First-principles data

According to r²SCAN, a neutral hydrogen interstitial (H<sub>i</sub>) in ordered Si<sub>0.5</sub>Ge<sub>0.25</sub>Sn<sub>0.25</sub> (space group P3m1, #156) (36-atom cell) has a calculated energy gap between occupied and unoccupied states of 0.000 eV.

According to GGA-PBEsol, Ga<sub>3</sub>InMg<sub>2</sub>O<sub>8</sub> (space group R-3m, #166) has an E<sub>form</sub> of -2.2 eV atom⁻¹.

At the r²SCAN level, the (010) surface of GaAl3PAs3 (space group Cm) (10.0 Å film) (remark: doubtful: it includes the strain energy of another functional's geometry) shows a surface energy of 0.9 J m-2.

According to PET-OMat-S+D3(BJ) (machine-learned potential), a neutral Te vacancy (site 5 of 8) in Sb6SeTe8 (space group P1) (30-atom cell, from the pure elements) has a formation enthalpy of 1.4 eV.

At the PBE0@PBE level, the LiBaTeF(1 0 0) surface (space group P4/nmm, #129) (6.7 Å film) shows a calculated band gap of 3.0 eV.

According to PBE+D3(BJ), a sheet of GaS (space group P6<sub>3</sub>mc, #186) (1 layer) has an average nearest-neighbor distance of 2.344 Å, a geometric thickness (center to center of the outermost atoms) of 4.635 Å and a cell length a of 3.591 Å.

At the AM05 level, the (100) surface of GeAs (space group I4mm) (9.3 Å film) (remark: doubtful: it includes the strain energy of another functional's geometry) shows a surface energy of 0.6 J m-2.

At the GGA-PBEsol level, the Zn<sub>2</sub>CdMgO<sub>4</sub>(0 1 0) surface (space group Cm, #8) (6.6 Å film) shows a calculated min. direct gap of 1.437 eV.

According to GGA-PBE, a neutral tin antisite on the silicon site (SnSi) in SnGe<sub>3</sub>Si<sub>2</sub>N<sub>8</sub> (space group Imm2, #44) (28-atom cell, from the pure elements) has a formation enthalpy of 4.1 eV.

According to r²SCAN, the (010) surface of Fe2Ni (space group Immm) (6.8 Å film) has a N(E) within ~0.2 eV of E<sub>F</sub> of 0.787 states/eV per atom, a near-E<sub>F</sub> spin polarization of -61.78 % and a largest atomic spin magnetic moment of 3.048 μB.

At the GGA-PBEsol level, Sn<sub>5</sub>Li<sub>2</sub> (space group P4/mbm, #127) shows a volume of 23 Å³ per atom. In the lab, it shows a volume of 23.56 Å³/atom (diffraction).

According to MACE-MPA-0 (machine-learned potential), Sc4In3N7 (space group R-3m) has a bulk modulus of 173 GPa.